Task: estimate the LDA result for Ge₃C [P3m1, trigonal] (at 4 GPa).
Answer: volume 16.0 Å^3/atom

Task: estimate the PBE0 result for Hf₂SnSiO₈ [I-4m2, tetragonal] (biaxially strained by +1% in the (001) plane).
Answer: calculated bandgap 6.18 eV

Task: estimate the HSE result for TaWCrN₃ [P3m1, trigonal].
Answer: calculated bandgap 0.00 eV

Task: estimate the r²SCAN result for GaAlN₂ [P3m1, trigonal].
Answer: lowest Γ-point phonon frequency excluding acoustic modes (imaginary reported as negative) 191.5 1/cm, mean clamped-ion dielectric constant 4.756, orientationally averaged refractive index in the long-wavelength limit 2.181 and birefringence (ne − no) 0.032
Experimentally, Al0.5Ga0.5N (alloy, P63mc) has an electronic permittivity of 4.4 (film, in the basal plane, infrared ellipsometry).

Q: What does rSCAN give for GaAlBN₃ [P3m1, trigonal]?
A: The electron band mass is 0.35 m_0.

Task: estimate the PET-OMAD-S (machine-learned potential) result for B₃NP₂ [P3m1, trigonal].
Answer: ΔHf -0.31 eV/atom

Q: What does HSEsol give for LaTiO₃ [P3m1, trigonal] (lattice parameters set to LaScO₃ values)?
A: The calculated bandgap is 0.00 eV.
Measurements on unstrained LaTiO3 (orthorhombic perovskite, Pnma) find a band gap of 0.2 eV (Mott gap).

Task: estimate the Stillinger-Weber (force field) result for Zn₂SSe [F-43m, cubic].
Answer: energy difference ΔE with respect to the R3m ordered configuration 0.202 meV atom⁻¹

Q: What does GGA-PBE give for SnO2 [C2/c]?
A: The calculated bandgap is 1.23 eV.
Experimentally, SnO2 (tetragonal, P42/mnm) has a band gap of 3.54 eV (300 K).

Q: What does r²SCAN give for Ba₃Ru₂CrO₉ [P6₃/mmc, hexagonal]?
A: The maximum site-projected spin moment is 2.640 Bohr magnetons.

Q: What does r²SCAN give for a free-standing 2D crystal of AlCl₃ (strained +1% along both in-plane axes) (remark: without LO-TO splitting)?
A: The highest Γ-point phonon frequency is 488 1/cm.

Task: estimate the GW (G0W0 from PBE) result for TlPbBr₃ [Pm-3m, cubic].
Answer: calculated bandgap 2.26 eV